Calculated properties

TaW₄MoAs₆ [No. 156], uniaxially strained by +1.6% along [0001], zero transverse strain by PBEsol → DOS within ~0.4 eV of E_F 0.968 states/eV per atom, strain-induced change in total energy 5.100 meV atom⁻¹, axial stress under uniaxial loading (tensile positive) 6.086 GPa
boron monosulfide [No. 164] by rev-vdW-DF2 → volume 13.8 Å3/atom
Cu₆MgGe [No. 123] by HSE06 (remark: doubtful: it relaxed to a cell whose proportions differ from the given one's by over 8%) → volume 13.1 Å3/atom
ordered W₀.₈Mo₀.₂N [No. 187] by PET-OMat-S (machine-learned potential) → elastic stiffness constant C44 87.92 GPa, ν_H 0.334, aggregate compressional wave velocity V_P 6.088 km/s, transverse acoustic velocity v_T in polycrystalline form 3.038 km/s, Debye temperature from elastic constants 466.0 K
δ-niobium nitride, fixed HfN cell by HSE06 → bulk modulus K 222 GPa; vs lab value: NbN (Fm-3m): bulk modulus = 319 GPa (on a polycrystal)
KLaSiSe₂S₂ [No. 4] by SCAN+rVV10 → harmonic mean of the directional hole effective masses 1.394 mₑ
La3SnO2 [I4/mmm] by r2SCAN → a 4.822 Å, lattice parameter c 12.22 Å, theoretical density 6.631 g cm⁻³, nearest-neighbor distance averaged over all atoms 2.603 Å
C₆H₈N₂O₂ [No. 14], +2.4% isotropic strain within the (001) plane by r2SCAN+D3(BJ) → a 4.053 Å, b-axis length 9.103 Å, lattice parameter c 8.634 Å, theoretical density 1.494 g cm⁻³, nearest-neighbor distance averaged over all atoms 1.163 Å, shortest bond length from N to its first coordination sphere 1.286 Å; vs lab value: C6H8N2O2 (P21/c): a = 3.997, b = 8.918, c = 8.925 Å (single crystal, 173 K, single-crystal X-ray diffraction, on the paper's own axes)
ordered Co₂Si₀.₅Ge₀.₅ [No. 31] by LDA (remark: doubtful: it includes the strain energy of another functional's geometry) → heat of formation -0.39 eV/atom
AlBN₂ [No. 25] by revTPSS → harmonic mean of the directional hole effective masses 1.631 mₑ
As₄SnS₈ [No. 216], under 4.5 GPa pressure by PBEsol → harmonic mean of the directional hole effective masses 0.641 mₑ, median photon energy hν for optical transitions 3.547 eV
CoIn [C2/m] by PBEsol → net magnetic moment μ 0.48 μ_B/atom
Ne [Im-3m], +3% biaxial strain in the (001) plane by PET-MAD-S 1.6+D3(BJ) (machine-learned potential) → volume 17.1 Å3/atom
Y₂SSe₂ [No. 12] by r2SCAN → harmonic mean of the directional hole effective masses 0.506 mₑ
Y4OTe5 [C2/m] by HISS (remark: doubtful: it relaxed to a cell whose proportions differ from the given one's by over 8%) → volume 38.8 Å3/atom
WNi3 [P63/mmc], +3.6% biaxial strain in the (11-20) plane by r2SCAN → reflectivity R(λ = 589 nm) 66.23 %, refractive index at 589 nm 4.605, imaginary refractive index (589 nm) 4.809, refractive index at 193 nm 1.072, imaginary refractive index (193 nm) 2.203
Fe₂Pt₇ [No. 69] by HSE06 → DOS within ~0.2 eV of E_F 0.329 states/eV per atom, near-E_F spin polarization -10.78 %, maximum atom-resolved spin moment 3.774 μ_B
HfTiMoPd [No. 99], biaxially strained by +3.6% in the (001) plane, cell otherwise fixed by HSE06 → DOS within ~0.2 eV of E_F 0.497 states/eV per atom, mean Fermi speed 5.539 10⁵ m/s
ordered Hf₀.₂₅Zr₀.₂₅Ti₀.₅Se₂, atomically thin sheet, uniaxial ΔL/L_0 = +0.5% along the in-plane direction orthogonal to a shortest lattice vector by PBEsol → WF 5.32 eV
Cu₃In₂Ge [No. 38] by r2SCAN → heat of formation 0.19 eV/atom
wurtzite indium antimonide by SCAN → volume 34.7 Å3/atom; vs lab value: InSb (F-43m): volume = 33.98 Å³/atom (diffraction)
NiCu2 [Cmmm] by PBEsol+SOC → DOS within ~0.2 eV of E_F 0.677 states/eV per atom
YLuAl₂O₆ [No. 123], fixed LaLuAl₂O₆ cell by OFR2 → computed E_gap 2.97 eV
MnNi₅ [No. 12] by PBEsol → volume 10.6 Å3/atom